DFT results

At the DFT-LDA level, cubic perovskite barium zirconate ([111] axis strained uniaxially by +1%) shows an energy relative to the unstrained cell of 1.059 meV/atom and a uniaxial stress, positive in tension of 2.333 GPa. According to LAK, L10 platinum manganese (remark: doubtful: it relaxed to a cell whose proportions differ from the given one's by over 8%) has an energy of formation of -0.77 eV/atom. At the GGA-PBEsol level, dinickel phosphide [P-62m] ([0001] axis strained uniaxially by -3.6%) shows a density of states within about 0.2 eV of the Fermi level of 0.625 states/eV per atom. At the GGA-PBEsol level, Zn2SSe [Ima2] (remark: doubtful: it includes the strain energy of another functional's geometry) shows an energy of formation of -0.72 eV/atom. According to SevenNet-0 (machine-learned potential), TaRhCu2 [P4/mmm] (remark: without LO-TO splitting) has a top optical phonon of 240 cm-1. At the PBE+U level, Sr2EuIn7 [Cmcm] shows a net moment of 0.00 μB/atom. According to GGA-PBE, Ag2VNbO6 [R3] has a volume of 12.1 Å³/atom. At the GGA-PBEsol level, Hg6S5Se [P3m1] (remark: without LO-TO splitting) shows a top optical phonon of 280 cm-1. At the GGA-PBE level, AgScSe2 [P4/mmm] shows a density of states within about 0.2 eV of the Fermi level of 0.336 states/eV per atom. At the PET-MAD-S 1.6 (machine-learned potential) level, Cd3Zn5S8 [P3m1] shows an elastic constant C44 of 18.97 GPa. According to PET-OMat-S (machine-learned potential), FePtPdNi [R3m] (-2% biaxial strain parallel to (10-10)) has a volume of 13.4 Å³/atom. According to GGA-PBE, InSc5N6 [R32] has a mean electron mass of 0.56 m_e. At the HSE06+D4 level, LiAgCl2 [R-3m] shows a calculated band gap of 4.08 eV. According to GGA-PBEsol, Cd6SSe2Te3 [P3m1] (remark: doubtful: the gap is so narrow that the bands may be crossed or inverted) has a calculated smallest direct gap of 0.051 eV. According to r2SCAN meta-GGA, SnGe [R-3m] (under biaxial strain of -4.5% in the (11-20) plane, other dimensions fixed) has a mean distance to the nearest neighbour of 2.531 Å, a shortest distance from Ge to its first shell of neighbours of 2.500 Å and a longest distance from Ge to its first shell of neighbours of 2.561 Å. According to GGA-PBEsol, Al3PAs2 [P3m1] has a volume of 22.1 Å³/atom. According to DFT-LDA, Na2TaAsO6 [R-3] has a hole mass (harmonic mean over directions) of 2.112 m_e. According to WC, K2PdC2 [P-3m1] (under biaxial strain of -2.25% in the (10-10) plane, other dimensions fixed) (remark: doubtful) has a mean electron mass of 0.33 m_e. According to GGA-PBEsol, CuSbC2O6 [R-3] (at 4.5 GPa) has a calculated band gap of 1.06 eV. According to r²SCAN+D3(BJ), a 2D slab of Ge3Si3P4As2 (biaxially strained in plane by +1%) (remark: doubtful) has an electron affinity of 3.93 eV. At the EAM (force field) level, CoAuCu [P3m1] shows a bulk modulus of 147 GPa. At the GGA-PBEsol level, GeSi2C2 [R3m] (+1.6% biaxial strain parallel to (0001)) shows a density of states within about 0.2 eV of the Fermi level of 0.120 states/eV per atom, an energy relative to the unstrained cell of 5.763 meV/atom and a mean in-plane stress, positive in tension of 4.822 GPa. According to r²SCAN+rVV10, CrHf4NbN6 [P-3m1] ([0001] axis strained uniaxially by -1.2%) has a density of states within about 0.4 eV of the Fermi level of 0.292 states/eV per atom, a spin polarisation near the Fermi level of -6.63 % and a largest spin moment on one atom of 2.085 μB. According to SCAN, α-scandium has a density of states within about 0.2 eV of the Fermi level of 1.929 states/eV per atom and a mean Fermi velocity of 2.356 10⁵ m/s. According to DFT-LDA, Al2PBr [P-6m2] (at 2 gigapascals) has a volume of 23.0 Å³/atom. According to LDA (VWN), CrTaTe4 [P2/m] has a density of states within about 0.2 eV of the Fermi level of 0.453 states/eV per atom, a spin polarisation near the Fermi level of -2.41 % and a largest spin moment on one atom of 2.581 μB. At the r²SCAN+rVV10 level, LiNbO3 [C2/m] (+1% uniaxial strain along [010], other dimensions held) (remark: doubtful) shows a mean electron mass of 1.37 m_e. According to DFT-LDA, rock salt scandium nitride [Fm-3m] has a volume of 10.9 Å³/atom. In the lab, it shows a volume of 11.39 Å³/atom (diffraction). According to GGA-PBEsol, a 2D slab of cobalt(II) bromide has a work function of 5.60 eV. According to GGA-PBEsol, Co4PtGe [P-6m2] has a net moment of 0.89 μB/atom. According to GGA-PBE, rock salt ytterbium monoselenide (+3% biaxial strain parallel to (001)) has an energy relative to the unstrained cell of 18.28 meV/atom and a mean in-plane stress, positive in tension of 3.691 GPa. At the r2SCAN meta-GGA level, In5P2As3 [Imm2] (+0.75% biaxial strain parallel to (010)) shows a volume of 27.6 Å³/atom.